formula  symmetry  case  theory  result  experimental value
AgAuZn2  Fm-3m  -  r2SCAN meta-GGA  net magnetic moment μ 0.00 μB per atom  -
TlInBrCl  P21/m, #11  -  r2SCAN meta-GGA  ε∞ (r2SCAN) 5.81  -
K2CuSb  Cmcm, #63  start: r²SCAN  G0W0@r2SCAN  lowest direct QP gap from one-shot GW starting from r2SCAN 2.08 eV; lowest direct bandgap relative to the fundamental bandgap (one-shot GW from r2SCAN) 0.19 eV  -
B2 RbF  -  -  r2SCAN meta-GGA  bulk modulus 37 GPa  RbF (NaCl structure, Fm-3m): bulk modulus = 27.1 GPa
CeYPt4  F-43m, #216  -  r2SCAN meta-GGA  atomic volume 19.1 Å3/atom  -
K2CuP  Cmcm, #63  -  HSE06 hybrid DFT  calculated band gap 1.88 eV  -
RbMnO2  Pnma  -  r2SCAN meta-GGA  transport spin polarization for the optimal current direction 0.0 %; largest altermagnetic band splitting 0.00 eV; average altermagnetic (AM) splitting of opposite-spin bands 0.000 eV; energy by which the lowest altermagnetic ordering is favored over its best non-AM competitor -68.3 meV per magnetic atom  -
tetragonal BiOCl  -  -  DD-r2SCANH with spin-orbit coupling  smallest vertical gap relative to the band gap Eg, both from DD-r2SCANH 0.50 eV  -
HfNi3Sn2  P-3m1, #164  -  DFT (PBE)  formation energy -0.29 eV/atom  -
Na2BeH4  Fddd, #70  -  r2SCAN meta-GGA  atomic volume 11.1 Å3/atom  -
Na4Ba5Pd5  Pm, #6  -  DFT (PBEsol)  atomic volume 32.5 Å3/atom  -
Rb2ZrF6  P-3m1, #164  -  r2SCAN+U  atomic volume 17.2 Å3/atom  volume = 17.60 Å³/atom (diffraction)
Mg7ZrAu8  Pm-3m, #221  -  r2SCAN meta-GGA  net magnetic moment μ 0.00 μB per atom  -
NaCuF4  Cmc21, #36  -  r2SCAN meta-GGA  maximum on-site magnetic moment 1.12 μB; magnetisation μ0M 0.00 T; energy advantage of parallel spin alignment over the best alternative arrangement -230 meV per magnetic atom  -
MnNb3O6  C2/m, #12  -  r2SCAN+U  smaller of the donor d-orbital contribution to the VBM and the acceptor d-orbital contribution to the CBM 1 %  -
SnGe5As4  C2/m, #12  -  r2SCAN meta-GGA  atomic volume 28.3 Å3/atom  -
Tl2PdBr4  P4/mmm, #123  -  r2SCAN+rVV10  calculated minimum direct band gap 1.20 eV  -
Na2TiO3  Cmc21, #36  -  HSE06 hybrid DFT  formation energy -2.51 eV/atom  Na2TiO3 (phase not stated): formation enthalpy = -1591.2 kJ/mol (298 K)
defect chalcopyrite CdAl2S4  I-4  -  HSE06 hybrid DFT  calculated band gap 3.94 eV  band gap = 4.2 eV (tetragonal, approximate)
Cs2Ni2CrS4  Cmcm, #63  -  DFT (PBE)  formation energy -0.77 eV/atom  -
Mg5B6O14  P-1, #2  -  PBE0  atomic volume 9.7 Å3/atom  -
V4B5C  Cmcm  -  r2SCAN meta-GGA  formation energy -0.77 eV/atom  -
L12-ordered Mn3Ir  -  -  DFT (PBE)  formation energy -0.17 eV/atom  -
InRe3Se4Br2  P-1, #2  -  HSE06 hybrid DFT  calculated band gap 1.87 eV  -